DFT results

According to r²SCAN, SnTi3O8 (P2, No. 3) (+0.75% strain applied along the [100] axis) has a computed band gap of 2.84 eV.
At the LDA level, Ca3Ag2Sn2As4 (P-3m1) (on the lattice of Ca3Ag2Sn2P4) shows an electronic density of states near the Fermi level (within about 0.4 eV) of 0.160 states/eV per atom.
At the optB88-vdW level, HgTeSe2 (C2/m, No. 12) shows a formation energy from the elements of -0.15 eV/atom.
At the HSE level, AgUP2 (I4/mmm, No. 139) shows a computed band gap of 0.00 eV.
At the HSE level, ordered BeS0.5Te0.5 (Pmc2_1, No. 26) shows a computed lowest direct bandgap of 2.955 eV.
At the GGA-PBEsol level, B2 InPd shows a formation energy from the elements of -0.53 eV/atom. As measured, it has a formation enthalpy of -122.8 kJ/mol (powder, 320 K, liquid-tin solution calorimetry).
At the MACE-MPA-0+D3(BJ) (machine-learned potential) level, C4H5NO4Se (P-1, No. 2) (+2.4% strain applied along the [010] axis) shows a cell volume per atom of 11.4 Å³ per atom.
At the optB88-vdW level, CFN (P4/nmm, No. 129) shows an average electron effective mass of 0.77 mₑ.
According to r2SCAN+D3(BJ), SnZnSe2 (P3m1) (at 6 GPa) has a ΔV/V of -12.96 %.
According to r²SCAN, Zr8SiC3 (R-3m, No. 166) has an electronic density of states near the Fermi level (within about 0.4 eV) of 0.501 states/eV per atom.
According to TASK, Bi4Rh3CoS4 (R3, No. 146) has a computed band gap of 0.54 eV.
According to r²SCAN, Ru3MoNbV (P4mm, No. 99) has an electronic density of states near the Fermi level (within about 0.2 eV) of 0.896 states/eV per atom.